{"compound": "YAgHfS4", "space_group": "Imma", "method": "DFT (PBEsol)", "lowest optical-branch frequency at the BZ center (negative for an imaginary mode) [cm-1]": 41.90, "orientation-averaged phonon thermal conductivity at 300 K [W/m·K]": 2.214, "Tr(κ_L)/3 at 300 K with zero isotopic mass variance [W/m·K]": 2.218}
{"compound": "Ga2AlBP4", "space_group": "Amm2", "system": "-1.5% uniaxial strain along [010]", "method": "r2SCAN meta-GGA", "remark": "doubtful", "ε_∞ (isotropic average)": 9.265, "long-wavelength index of refraction (isotropic average)": 3.044}
{"compound": "HfO9Pb3Ti2", "space_group": "P4mm", "method": "MACE-MPA-0 (machine-learned potential)", "remark": "without LO-TO splitting", "highest phonon wavenumber at q = 0 (without LO–TO splitting) [cm-1]": 877}
{"compound": "Ba4CaSe5", "space_group": "R-3m", "system": "under +1.12% shear between [0001] and [1-100]", "method": "PBEsol+D3(BJ)", "calculated E_g^dir [eV]": 2.064}
{"compound": "BiCuIn2Se2", "space_group": "I-4m2", "method": "DFT (PBEsol)", "calculated E_g [eV]": 0.00}
{"compound": "Ag3Ca2Ge4Mn", "space_group": "C222", "method": "SevenNet-l3i5 (machine-learned potential)", "polycrystalline transverse sound velocity [km/s]": 1.861, "Debye temperature Θ_D from the average sound velocity [K]": 228.5}
{"compound": "strontium carbonate", "space_group": "R3m", "system": "uniaxial strain ε = +2% along [1-100]", "experiment": "unstrained SrCO3 (Pnma): highest zone-centre phonon = 1546 cm⁻¹ (298 K, Raman spectroscopy)", "method": "r²SCAN+D3(BJ)-ATM", "remark": "without LO-TO splitting", "highest phonon wavenumber at q = 0 (without LO–TO splitting) [cm-1]": 1442}
{"compound": "BaBrHO", "space_group": "P63mc", "method": "DFT (PBEsol)", "remark": "without LO-TO splitting", "highest phonon wavenumber at q = 0 (without LO–TO splitting) [cm-1]": 3612}
{"compound": "SSnTe", "space_group": "P63mc", "system": "uniaxial strain ε = +1% along [1-100]", "method": "r²SCAN+D3(BJ)", "mean transverse normal strain [%]": -0.362}
{"compound": "L12 FePt3", "space_group": "Pm-3m", "system": "+3% uniaxial strain along [110]", "experiment": "unstrained FePt3 (Pm-3m): ordered moment = 3.3 μB (for Fe, neutron diffraction)", "method": "mBEEF", "remark": "not the ground state", "average DOS within approximately ±0.2 eV of the Fermi level [states/eV per atom]": 0.838, "average Fermi velocity [10⁵ m/s]": 4.026, "DOS spin polarization near E_F [%]": -22.17, "largest on-site spin moment [μB]": 3.497, "energy difference ΔE with respect to the unstrained lattice [meV per atom]": 8.445, "σ (uniaxial, tension positive) [GPa]": 5.886}
{"compound": "3R-tungsten disulphide", "system": "uniaxial strain ε = -0.5% along [11-20]", "experiment": "unstrained WS2 (R3m): volume = 17.74 Å³/atom (diffraction)", "method": "r²SCAN+D3(BJ)", "mean atomic volume [Å³ per atom]": 17.9}
{"compound": "As2B3Sb", "space_group": "I-4m2", "system": "-1% (001) biaxial strain", "method": "PET-OMAD-S (machine-learned potential)", "energy difference ΔE with respect to the unstrained lattice [meV per atom]": 2.224, "average in-plane normal stress (+ tensile, − compressive) [GPa]": -2.420}
{"compound": "AuNiSn4", "space_group": "P4/mmm", "method": "DFT-LDA", "average DOS within approximately ±0.4 eV of the Fermi level [states/eV per atom]": 0.487}
{"compound": "As4BeSi2Zn", "space_group": "I-4", "method": "r2SCAN meta-GGA", "orientationally averaged effective hole mass (harmonic average) [m0]": 0.223}
{"compound": "AgBaH6Ir", "space_group": "F-43m", "method": "DFT (PBEsol)", "orientationally averaged effective hole mass (harmonic average) [m0]": 1.015}
{"compound": "K2O8PbSe2", "space_group": "R-3m", "system": "-1.6% (11-20) biaxial strain", "method": "PBEsol+D3", "mean atomic volume [Å³ per atom]": 14.8}
{"compound": "HgLi2Se", "space_group": "Fm-3m", "method": "PET-MAD-S 1.6 (machine-learned potential)", "remark": "without LO-TO splitting", "highest phonon wavenumber at q = 0 (without LO–TO splitting) [cm-1]": 195}
{"compound": "BaNb2O6Sr", "space_group": "Fm-3m", "method": "RPA@r²SCAN", "remark": "doubtful: the cell and its end members may not have kept one structure", "alloy formation enthalpy from the Pm-3m parent compounds BaNbO3 and SrNbO3 [meV per atom]": 2.505}
{"compound": "As2In4PSb", "space_group": "R3m", "method": "HSE06 hybrid DFT", "calculated E_g [eV]": 0.00}
{"compound": "CuNb2S5O", "space_group": "P1", "method": "DFT (PBEsol)", "K_0 [GPa]": 44}
{"compound": "VIrCo", "space_group": "P63/mmc", "system": "-1.5% biaxial strain in the (0001) plane", "method": "HSE06 hybrid DFT", "calculated E_g [eV]": 0.00}
{"compound": "C6MoNbSi4", "space_group": "P3m1", "method": "HSE06 hybrid DFT", "net spin moment [μB/atom]": 0.07}
{"compound": "MgTa3", "space_group": "P4/mmm", "system": "with the lattice vectors of Ta3In", "method": "r2SCAN meta-GGA", "lowest optical-branch frequency at the BZ center (negative for an imaginary mode) [cm-1]": 101.2}
{"compound": "GaPSSe3", "space_group": "P1", "method": "DFT (PBEsol)", "K_0 [GPa]": 22}